Computed values

Formula & Space group & Case & Theory & Calculated band gap [eV] & experiment \\
\hline
LaBi$_2$ & Pnma & - & r²SCAN & 0.00 & - \\
CsRb$_2$LaI$_6$ & R3 & - & evGW@r2SCAN & 6.77 & - \\
AgMg$_2$GaO$_4$ & I-42m & +1.12% shear strain between [001] and [100] & HSE & 2.44 & - \\
Ti$_2$TaMo$_3$ & P2/m & - & HSE & 0.00 & - \\
α-PbO2-type titanium(IV) oxide & - & +1.8% shear strain between [001] and [100] & HSE & 4.19 & TiO2 (Pbcn): band gap 3.18 eV (powder, nanostructure, valence-loss EELS and UV-VIS diffuse reflectance) \\
NaIBr$_2$ & C2/m & - & GGA-PBEsol & 1.17 & - \\
Ag$_2$Cu$_2$TiS$_4$ & I-42m & - & HSE & 2.55 & - \\
bromine(I) chloride (BrCl) & Cmcm & +0.5% biaxial strain in the (100) plane & PBE0 & 3.92 & - \\